compound  space group  case  method  remark  result  experimental value
CoAg  Cmmm, #65  -  LAK  -  density of states within about 0.2 eV of the Fermi energy 0.472 states/eV per atom; average Fermi velocity 5.665 10⁵ m/s; spin polarization around the Fermi energy -48.98 %; maximum local spin moment 2.117 μ_B  -
In2SeS  Cm, #8  -  PBE+D3(BJ)  -  ΔE relative to the Cm ordered structure (39% unlike pairs) 2.198 meV/atom  -
Zn8S5Se3  P3m1, #156  -  Stillinger-Weber (force field)  -  frequency of the lowest Γ-point optical mode (negative values denote imaginary frequencies) 29.17 cm^-1  -
Sr3Hf2SnO9  P4/mmm, #123  -  HSE06@PBE  -  theoretical energy gap 4.7 eV  -
TaMo3As4  P-6m2  +2% uniaxial strain along [0001]  PW91  -  density of states within about 0.2 eV of the Fermi energy 0.400 states/eV per atom  -
WMoAl10  P312, #149  uniaxial strain ∥ [11-20]: +2%  revPBE+SOC  -  density of states within about 0.4 eV of the Fermi energy 0.199 states/eV per atom  -
LiCrO2  C2/m, #12  -  DFT (PBEsol)  -  average of the 6 shortest interatomic distances from the Li site 2.098 Å  -
HgCd5Se2Te4  P3m1, #156  -  PET-OMat-S (machine-learned potential)  -  formation energy per atom -0.4 eV atom⁻¹  -
Sn4S3Se  C2/m  -  DFT (PBE)  -  formation energy per atom -0.4 eV atom⁻¹  -
TaNbAl6  C2/m, #12  pressure: 4 GPa  DFT (PBEsol)  -  volume per atom 15 Å3/atom  -
tetragonal BaTiO3  P4mm, #99  +3% biaxial strain parallel to (100)  LAK  -  CBM effective mass 0.79 m_e  BaTiO3 (P4mm): electron mass = 6.5 m_e (n-type)
La2FeAlO6  R-3, #148  ε_biax = +1.6% in the (0001) plane, all other strains zero  DFT (PBEsol)  -  mean nearest-neighbour (NN) spacing 2.027 Å; distance from aluminum to the closest atom in its first coordination shell 1.913 Å; maximum first-shell bond length around aluminum 1.913 Å  -
Mn2Pt3Ni3  P4mm, #99  -  MACE-MPA-0 (machine-learned potential)  -  formation energy per atom -0.3 eV atom⁻¹  -
RuNi  Cmmm, #65  -  DFT (PBE)  -  density of states within about 0.2 eV of the Fermi energy 1.887 states/eV per atom; average Fermi velocity 2.664 10⁵ m/s  -
NaAg2CrF6  P21/c  -  PBE+U  -  formation energy per atom -2.3 eV atom⁻¹  -
MnTe  -  2D slab, in the CuTe lattice  DFT (PBE)  -  density of states within about 0.2 eV of the Fermi energy 0.781 states/eV per atom; spin polarization around the Fermi energy 8.43 %; maximum local spin moment 1.779 μ_B  -
Ge3Sn3N8  Pm, #6  -  optB88-vdW  doubtful: the gap is so narrow that the bands may be inverted  CBM effective mass 0.15 m_e  -
Au2ClBr  P4/mmm, #123  -  PET-OMAD-S (machine-learned potential)  -  frequency of the lowest Γ-point optical mode (negative values denote imaginary frequencies) -105.2 cm^-1  -
ZrBeSi  P6_3/mmc, #194  -2% biaxial strain parallel to (11-20)  DFT (LDA)  doubtful  strain energy 12.65 meV/atom  -
Ru2Ni2Cu3Al7  P4mm, #99  -  DFT (PBE)  -  formation energy per atom -0.5 eV atom⁻¹  -
CsCdF2I  Pmmm, #47  +1% biaxial strain parallel to (001)  DFT (PBE)  -  volume per atom 28 Å3/atom  -
Ge5C3  P-43m, #215  -  DFT (LDA)  -  HV (empirical estimate) 17.17 GPa; longitudinal wave velocity of the polycrystalline aggregate 7.024 km s⁻¹; isotropic aggregate VS 4.337 km s⁻¹; Debye temperature from elastic constants 595.1 K  -
Y2InN3  C2/c, #15  -  DFT (PBE)  -  calculated density 6.504 g/cm^3; mean nearest-neighbour (NN) spacing 2.406 Å; lattice parameter along the a axis 5.906 Å; unit-cell parameter b 10.29 Å; unit-cell parameter c 5.956 Å; conventional-cell β 109.3 degrees  -
ScZnTlC2  P-4m2  at 10 GPa  LAK  -  theoretical energy gap 0.0 eV  -
TaSi2  Fm-3m  -  DFT (r2SCAN)  doubtful  density of states within about 0.2 eV of the Fermi energy 0.684 states/eV per atom; average Fermi velocity 6.200 10⁵ m/s  -
Li2MnFeO4  P2, #3  -1% biaxial strain parallel to (001)  DFT (PBE)  -  lattice parameter along the a axis 2.855 Å; unit-cell parameter b 5.855 Å; calculated density 4.313 g/cm^3; mean nearest-neighbour (NN) spacing 1.985 Å; distance from oxygen to the closest atom in its first coordination shell 1.911 Å; lattice strain perpendicular to the (001) planes 1.213 %  -
Mn2CoNi  P2/m  -  SevenNet-l3i5 (machine-learned potential)  -  formation energy per atom 0.1 eV atom⁻¹  -
Sr2MnCoO6  P4/mmm, #123  -  PET-OMat-S (machine-learned potential)  -  volume per atom 12 Å3/atom  -
Hf3CN  R3m, #160  -  DFT (PBE)  -  density of states within about 0.2 eV of the Fermi energy 0.598 states/eV per atom  -
TiSn3Se8  R-3m, #166  -  DFT (r2SCAN)  -  theoretical energy gap 0.2 eV  -
CdCl2-type NiCl2  R-3m  -  DFT (PBEsol)  -  maximum local spin moment 1.456 μ_B  ordered moment = 2.11 μB (for Ni)
W5Mo2  Fmmm  -  EAM (force field)  -  G_Hill 148.6 GPa; VRH-averaged elastic modulus E 382.3 GPa  -